With r2SCAN meta-GGA, we obtain for interstitial manganese (Mn_i) diffusion in wurtzite ZnO (+2 charge state, unpaired electrons: 5) (remark: this method missed its lab check) a 3D migration barrier of 0.56 eV.
With r²SCAN+rVV10 with HSE06 band edges, we obtain for a vacancy on the arsenic sublattice (V_As) in K3Ag3As2 (No. 166) (defect formation energy minimized over growth conditions) a midgap formation energy of 1.32 eV.
With r2SCAN meta-GGA, we obtain for the (1 1 1) surface plane of Sr6NbO8 (No. 225) (terminated by a half layer of Sr, with O beneath) a WF of 2.45 eV.
Calculations on a vacancy–fluorine defect pair (V_Y–F_O) in bixbyite Y2O3 with HSE06 hybrid DFT yield a metastable (0/1−) level relative to the valence band maximum of 1.54 eV, a metastable (0/1−) level's depth below the conduction band minimum of 4.11 eV, a metastable (1−/2−) level relative to the valence band maximum of 1.39 eV and a metastable (1−/2−) level's depth below the conduction band minimum of 4.27 eV.
With r2SCAN meta-GGA, we obtain for the (110) surface of Hf3GeO8 (P-43m) (ending in 2 O over 2 Hf, from the bulk band edges) an ionization potential of 7.09 eV.
Calculations on a gallium–fluorine defect pair (Ga_Zr–F_O) in monoclinic ZrO2 with HSE06 hybrid DFT yield an E_bind ((F_O–Ga_Zr)¹⁺ from F_O¹⁺ + Ga_Zr⁰, energy released on pairing) of 0.27 eV, an E_bind ((F_O–Ga_Zr)⁰ from F_O¹⁺ + Ga_Zr¹⁻, energy released on pairing) of 0.56 eV and an E_bind ((F_O–Ga_Zr)²⁻ from F_O⁰ + Ga_Zr¹⁻ + e⁻, energy released on pairing) of 0.95 eV.
Calculations on a promethium substitutional on bismuth (Pm_Bi) in Bi3GaS6 (No. 36) (Wyckoff 8b, (x, y, z) = (0.19, 0.4, 0.07)) with r²SCAN+rVV10 with HSE06 band edges (remark: further charges may be stable; Its formation energy is below zero at every Fermi level, so either the crystal takes up this defect in bulk, or a competing phase that would limit it isn't listed; 4f levels left out) yield a (3+/2+) level relative to the valence band maximum of 0.37 eV, a (3+/2+) level's depth below the conduction band minimum of 1.77 eV, a (2+/0) level relative to the valence band maximum of 0.72 eV and a (2+/0) level's depth below the conduction band minimum of 1.42 eV.
Calculations on a chemically disordered alloy of Mg0.143Zn0.857V2O6 (No. 12) with r2SCAN meta-GGA yield an enthalpy of formation of -2.38 eV per atom.
Experiment gives MnSiN2 (Pna21) a volume of 10.89 Å³/atom (diffraction). With r2SCAN meta-GGA, we obtain for MnSiN2 (No. 33) an atomic volume of 10.7 Å³/atom.
Calculations on Pd vacancy in BiCuPdSe3 (P212121) (in the growth that favours it most) with r²SCAN with HSE06 band edges yield a midgap formation energy of 1.47 eV.
Calculations on V_Al-mediated Sn_Al diffusion in corundum Al2O3 (-2 charge state) with HSE06 hybrid DFT (remark: 1 of the search's elastic bands or relaxations gave no result, which could hide a lower path; this method missed its lab check) yield a diffusion barrier in the (0 0 1) plane of 2.36 eV.
Calculations on the (001) surface of Hf2NbIn (P4/mmm) (ending in Hf over Nb) with r2SCAN meta-GGA yield a WF of 3.23 eV.
Calculations on a hole trapped by its own lattice distortion in wurtz-stannite Cu2CdSnS4 with r2SCAN meta-GGA (remark: no self-trapped carrier was found) yield an energy gain of the trapped state over the delocalized state of 0.00 eV.
With r²SCAN+rVV10, we obtain for FeTaTe4 (No. 12) an E_exf per unit area of 23.6 meV/Å², a layer exfoliation energy (ΔE_exf) of 91 meV/atom, a monolayer WF of 4.68 eV, a layer thickness between outermost atomic planes of 3.99 Å and a basal spacing of the crystal of 6.67 Å.
With r2SCAN meta-GGA, we obtain for the (100) surface of C15 ScAl2 (Fd-3m) (ending in half a plane of Sc over 2 Al) a Sc surface-atom displacement along the outward normal, referenced to the slab center of -0.19 Å.
With r²SCAN with HSE06 band edges, we obtain for a nickel substitutional on scandium (Ni_Sc) in BiSc(BO3)2 (No. 148) a number of unpaired electrons in the +1 charge state of 0.00, a number of unpaired electrons in the 0 charge state of 1, a number of unpaired electrons in the -1 charge state of 2 and a number of unpaired electrons in the -3 charge state of 0.00.